| Compound | Symmetry | System | observed | Theory | Remark | Result |
|---|---|---|---|---|---|---|
| LiBeP | P6̄m2 | - | - | mTASK | - | density of states within about 0.2 eV of the Fermi level 0.143 states/eV per atom |
| Ba₂IrO₄ | I4/mmm | +1% (110) biaxial strain, out-of-plane dimension fixed | - | LAK | - | density of states within about 0.2 eV of the Fermi level 0.520 states/eV per atom |
| Nb₂WMoC₄ | Cm | - | - | HISS+SOC | - | density of states within about 0.2 eV of the Fermi level 0.294 states/eV per atom |
| NiRh₂ | Immm | using the IrRh₂ cell parameters | - | SCAN+rVV10 | - | density of states within about 0.2 eV of the Fermi level 1.357 states/eV per atom; mean Fermi velocity 2.763 10⁵ m/s; spin polarisation near the Fermi level 13.43 %; largest spin moment on one atom 0.926 μB |
| HfNi2Si2 | I4/mmm | -2% uniaxial strain along [001] | - | DFT (LDA) | - | density of states within about 0.2 eV of the Fermi level 0.473 states/eV per atom; energy relative to the unstrained cell 2.924 meV/atom; uniaxial stress, positive in tension -3.539 GPa |
| TaRh₂Al | P4/mmm | - | - | MGGAC | - | density of states within about 0.2 eV of the Fermi level 0.480 states/eV per atom; mean Fermi velocity 6.246 10⁵ m/s |
| Bi₂SeS | R3m | - | - | optB88-vdW | - | density of states within about 0.2 eV of the Fermi level 0.392 states/eV per atom; mean Fermi velocity 7.010 10⁵ m/s |
| CGe₂Si₅ | P3m1 | +2.25% shear, axes [112̄0] and [11̄00] | - | GFN1-xTB (tight binding) | - | density of states within about 0.2 eV of the Fermi level 0.100 states/eV per atom; energy relative to the unstrained cell 0.845 meV/atom; shear stress 0.571 GPa |
| TiMnTe₄ | P3̄m1 | pressurized to 2 GPa | - | DFT (r2SCAN) | - | density of states within about 0.2 eV of the Fermi level 0.498 states/eV per atom; spin polarisation near the Fermi level 48.27 %; largest spin moment on one atom 3.545 μB |
| Mg₄IrAgGe₂ | P6̄m2 | - | - | optB88-vdW | - | density of states within about 0.2 eV of the Fermi level 0.263 states/eV per atom |
| Pd₅Zn | Cmmm | - | - | optB86b-vdW | - | density of states within about 0.2 eV of the Fermi level 1.065 states/eV per atom |
| L12 TiAl3 | Pm-3m | - | - | HSEsol | - | density of states within about 0.2 eV of the Fermi level 0.484 states/eV per atom; mean Fermi velocity 5.910 10⁵ m/s |
| Ta2W3Ru4 | P-3m1 | - | - | HISS | doubtful | density of states within about 0.2 eV of the Fermi level 0.585 states/eV per atom |
| BaCa₂Zn₂ | Cmmm | - | - | r2SCAN+SOC | - | density of states within about 0.2 eV of the Fermi level 0.875 states/eV per atom |
| YCu₄Zn₂ | I4/mmm | - | - | DFT-PBEsol | - | density of states within about 0.2 eV of the Fermi level 0.467 states/eV per atom; shear modulus (Hill average) 42.07 GPa; Young's modulus (Hill average) 112.7 GPa; elastic constant C11 174.4 GPa; elastic constant C12 108.1 GPa; elastic constant C13 68.32 GPa |
| Nb₄TiMo₃ | P4/mmm | - | - | hybrid DFT (HSE06) | - | density of states within about 0.2 eV of the Fermi level 0.847 states/eV per atom |
| PtNi₃ | R3̄m | +4.5% shear, axes [11̄00] and [0001] | - | DFT (r2SCAN) | - | density of states within about 0.2 eV of the Fermi level 0.929 states/eV per atom; mean Fermi velocity 3.685 10⁵ m/s; spin polarisation near the Fermi level -66.41 %; largest spin moment on one atom 0.900 μB; energy relative to the unstrained cell 7.465 meV/atom; shear stress 4.441 GPa |
| MoSi | P213 | on the lattice of VSi | - | DFT-PBEsol | - | density of states within about 0.2 eV of the Fermi level 0.607 states/eV per atom |
| TiNb₂Si₆ | C222 | - | - | WC | - | density of states within about 0.2 eV of the Fermi level 0.260 states/eV per atom |
| V3W5 | Im-3m | -0.75% biaxial strain in the (110) plane | - | hybrid DFT (HSE06) | - | density of states within about 0.2 eV of the Fermi level 0.498 states/eV per atom; energy relative to the unstrained cell 0.960 meV/atom; mean in-plane stress, positive in tension -1.783 GPa |
| Sc₂SiTe | R3̄m | under biaxial strain of +1% in the (101̄0) plane | - | v2-sregTM | - | density of states within about 0.2 eV of the Fermi level 0.185 states/eV per atom; mean Fermi velocity 5.373 10⁵ m/s |
| RbErTe2 | R-3m | - | - | DFT-PBEsol | doubtful | density of states within about 0.2 eV of the Fermi level 1.675 states/eV per atom |
| NbW₃Ru₂C₃ | P3m1 | - | - | DFT (LDA) | - | density of states within about 0.2 eV of the Fermi level 0.640 states/eV per atom |
| Zr₂PdAu₃Al₂ | P3m1 | - | - | DFT (LDA) | - | density of states within about 0.2 eV of the Fermi level 0.530 states/eV per atom |
| W₂Si | P3̄m1 | using the W₂Al cell parameters | - | HISS+SOC | - | density of states within about 0.2 eV of the Fermi level 0.516 states/eV per atom; mean Fermi velocity 6.852 10⁵ m/s |
| BePbSn₂Te₄ | P2/m | - | - | DFT-PBEsol | - | density of states within about 0.2 eV of the Fermi level 0.118 states/eV per atom; shear modulus (Hill average) 24.10 GPa; Young's modulus (Hill average) 62.03 GPa; Poisson's ratio (Hill average) 0.287; longitudinal speed of sound in a polycrystal 3.393 km/s; transverse speed of sound in a polycrystal 1.855 km/s |
| TiMg | P4/nmm | - | - | rMS-RPBEl | doubtful | density of states within about 0.2 eV of the Fermi level 0.594 states/eV per atom; mean Fermi velocity 2.695 10⁵ m/s |
| palladium | - | +1.6% axial strain along [111] at fixed cross-section | unstrained Pd (Fm-3m): plasma energy = 6.5 eV (crystalline, Drude range up to 0.16 eV, damping 0.16 eV, optical), plasma energy = 5.46 eV (Drude fit by eye to infrared optical constants), plasma energy = 5.5 eV | BLYP | - | density of states within about 0.2 eV of the Fermi level 2.528 states/eV per atom; mean Fermi velocity 2.501 10⁵ m/s; Drude plasma energy (mean over directions) 6.429 eV; Drude plasma energy (in the basal plane) 6.497 eV; Drude plasma energy (along c) 6.292 eV; resistivity times mean free path, ρλ (mean over directions) 4.911 10⁻¹⁶ Ω m² |
| CsIn2 | Imma | - | - | r2SCAN+D3(BJ)-ATM | - | density of states within about 0.2 eV of the Fermi level 0.761 states/eV per atom |
| LaW₂Al₄ | I4/mmm | - | - | WC | - | density of states within about 0.2 eV of the Fermi level 0.526 states/eV per atom |
| V2MoAu | P4/nmm | - | - | DFT (r2SCAN) | - | density of states within about 0.2 eV of the Fermi level 0.751 states/eV per atom |
| Ta₄CN₃ | Cmm2 | - | - | DFT-PBEsol | - | density of states within about 0.2 eV of the Fermi level 0.405 states/eV per atom; shear modulus (Hill average) 232.1 GPa; Young's modulus (Hill average) 569.5 GPa; Poisson's ratio (Hill average) 0.227; longitudinal speed of sound in a polycrystal 6.618 km/s; transverse speed of sound in a polycrystal 3.934 km/s |